Simulation summary

In5As4Sb in R3m; LDA (remark: doubtful: it includes the strain energy of another functional's geometry); heat of formation -0.17 eV atom⁻¹
AlIn2Sb3 in P3m1, (11-20) surface, 4.5 Å thick; PBEsol; conduction band minimum below the vacuum level 3.77 eV
2H-GaCuO2 in P63/mmc, (10-10) surface, 5.2 Å film; HSE06+D3(BJ); computed bandgap energy 1.98 eV [expt.: bulk GaCuO2 (delafossite): optical gap = 3.6 eV (direct absorption edge)]
Cu9Ni in P-6m2; LDA; mean density of states in a window of roughly ±0.4 eV centred on E_F 0.451 states/eV per atom; largest local magnetic moment (spin contribution) 0.013 Bohr magnetons
AlGa3SrBa in P3m1; PBEsol; average volume per atom 27.2 Å3/atom
GaAl3As3Bi in R3m, neutral gallium vacancy defect, 32 atoms per supercell, pure elements as reference; optB88-vdW (remark: doubtful: it includes the strain energy of another functional's geometry); E_f 2.34 eV
IrPtO4 in Cmmm; SCAN; mean density of states in a window of roughly ±0.4 eV centred on E_F 0.329 states/eV per atom; spin polarization near the Fermi level -28.20 %; largest local magnetic moment (spin contribution) 0.536 Bohr magnetons
Sn2Ge6S3Se5 in Pm, 2D form, 2-layer stack; HSE06@PBE (remark: doubtful: the reference from which the result counts may be unsound); conduction band minimum below the vacuum level 3.49 eV
Zn2NCl in R3m; PBE+D3(BJ); C44 4.27 GPa
Si4N4SeO in Cm, neutral N vacancy (site 2 of 2), 30-atom cell; PBE+D3(BJ); cell spin magnetic moment 1 Bohr magnetons; largest local magnetic moment (spin contribution) 0.379 Bohr magnetons
TiSSe in P3m1, 2D form, 5-layer stack; PBE+D3(BJ); energy of cleavage 0.57 J/m2
chalcopyrite MgSiP2, (110) surface, 16.2 Å thick; r2SCAN; computed bandgap energy 1.40 eV [expt.: bulk MgSiP2 (I-42d): band gap = 2.2 eV]
LaY3Al4O12 in Im-3m; HSE06 (remark: doubtful: it includes the strain energy of another functional's geometry); mixing energy relative to LaAlO3 and YAlO3 in the Pm-3m structure 3.766 meV/atom
AlB2-type VB2; AM05; mean density of states in a window of roughly ±0.4 eV centred on E_F 0.394 states/eV per atom
SnZr3La2K2O12 in I4mm; PBE (remark: doubtful: the cell and its end members may not have kept one structure); mixing energy relative to KLaSn2O6 and KLaZr2O6 in the P4/mmm structure -8.863 meV/atom
GaAlN2 in P3m1, neutral aluminum antisite on the gallium site, 36 atoms per supercell, pure elements as reference; PBE (remark: doubtful: it includes the strain energy of another functional's geometry); E_f -2.19 eV
Bi3Na in P63/mmc, (0001) surface, 8.4 Å thick; PET-MAD-S 1.6 (machine-learned potential); surface energy σ 0.24 J/m2
GaScYN3 in P3m1, substitutional lead on the scandium site, on 1 of 4 sublattice sites; r2SCAN+rVV10; energy of substitution 7.36 eV
1T-SnSe2 in P-3m1; LDA; average volume per atom 24.7 Å3/atom [expt.: volume = 25.73 Å³/atom (diffraction)]
MgZnGeSiO6 in R3; rigid-ion Morse (force field); average volume per atom 9.5 Å3/atom
AuPd in R-3m, neutral palladium vacancy defect, simulation box of 32 atoms; optB88-vdW (remark: doubtful); mean density of states in a window of roughly ±0.4 eV centred on E_F 0.621 states/eV per atom
CoPtNi in P3m1; LDA; mean density of states in a window of roughly ±0.4 eV centred on E_F 1.241 states/eV per atom; spin polarization near the Fermi level -58.55 %; largest local magnetic moment (spin contribution) 1.793 Bohr magnetons
beta-GaS in P63/mmc, sheet, 3 layers; LDA; ionization potential (IP) 5.86 eV [expt.: GaS (P63/mmc): ionisation energy = 6.5 eV (ultraviolet photoemission in ultrahigh vacuum)]
ZrHfO4 in P21/m, neutral zirconium antisite on the hafnium site, 24 atoms per supercell, pure elements as reference; PBE (remark: doubtful: it includes the strain energy of another functional's geometry); E_f -0.01 eV
PdPtSi2 in P21/m; SCAN; mean density of states in a window of roughly ±0.4 eV centred on E_F 0.256 states/eV per atom
Ga2SeS in P3m1; HSE06@PBE; computed bandgap energy 1.88 eV
L21 ZnCo2Ge; LDA; average volume per atom 11.0 Å3/atom
Te2GeO6 in P21/c, (010) surface, 10.3 Å thick; r2SCAN; ionization potential (IP) 7.12 eV
Ga4P3As in R-3m, substitutional silicon on the arsenic site, on 1 of 4 sublattice sites; PBE; unit-cell edge length a 7.841 angstrom; lattice parameter c 19.52 angstrom; mean dopant–neighbour distance over the 4 closest atoms 2.386 angstrom; relative change in volume per atom -0.451 %
MgBeO2 in P3m1, (11-20) surface, 4.5 Å thick; PBE; surface energy σ 0.80 J/m2
HfS3 in P21/m, sheet, 1 layer; HSE06@PBE; ionization potential (IP) 6.47 eV
HfZrTi2O8 in Pm, neutral Zr-on-Ti antisite (site 1 of 2), 24-atom cell, from the pure elements; MACE-MPA-0 (machine-learned potential) (remark: doubtful); E_f -0.62 eV